Simulation summary

Cd3HfSe2Br6 (P21/c) (on the lattice of Hg3HfSe2Br6) was studied in PBEsol, where its mean distance to the closest neighbouring atom equals 2.575 Å and its mean Cd-site bond distance (CN = 2) equals 2.557 Å. FeCo3Pt3 (Cm) (on the lattice of FeCo3Ni3) was studied in HSE06, where its magnetic moment per atom equals 1.37 μ_B/atom. CaCu2In (R-3m) was studied in r2SCAN, where its elastic Debye temperature θD equals 264.6 K. Within MGGAC, SmTeF (P4/nmm) is found to have a density of electronic states g(E) within roughly 0.2 eV on either side of the Fermi level of 2.027 states/eV per atom, a spin polarization near the Fermi level of 78.48 % and a largest local magnetic moment (spin contribution) of 5.187 Bohr magnetons. Within r2SCAN, HfVNi4 (Pmmn) (on the lattice of VMoNi4) is found to have a density of electronic states g(E) within roughly 0.4 eV on either side of the Fermi level of 0.788 states/eV per atom. Within rev-vdW-DF2, FeGeO2 (P4/nmm) (on the lattice of SnGeO2) is found to have a magnetic moment per atom of 0.76 μ_B/atom. Within PBEsol, Ti2Cr2AlC3 (P63/mmc) is found to have a cell parameter a of 2.933 Å, a c lattice constant of 22.54 Å, a mass per unit volume of 5.196 g/cm³ and a mean distance to the closest neighbouring atom of 2.100 Å. C8H10ClN3O (P-1) (at 1.5 GPa) was studied in PBEsol+D3(BJ), where its calculated electronic band gap equals 2.70 eV. Within MACE-MPA-0 (machine-learned potential), Ta2Os (P-3m1) is found to have an enthalpy of formation of -0.15 eV per atom. In the lab, C22H12S4 (P-1) shows a volume of 10.92 Å³/atom (93 K, diffraction). C22H12S4 (P-1) was studied in HSE06+D3(BJ) (remark: doubtful: the cell isn't fully relaxed), where its volume equals 10.7 A^3/atom. MgCdCl2 (C2/m) was studied in rVV10, where its minimum optical phonon frequency ω_min at the Γ point (imaginary modes negative) equals 16.69 cm⁻¹. Within SevenNet-l3i5+D3(BJ) (machine-learned potential), La6SiC2I6 (C2/m) is found to have a polycrystalline shear modulus in the Voigt-Reuss-Hill approximation of 12.00 GPa, an E_Hill of 31.41 GPa and a Hill-averaged Poisson ratio of 0.309.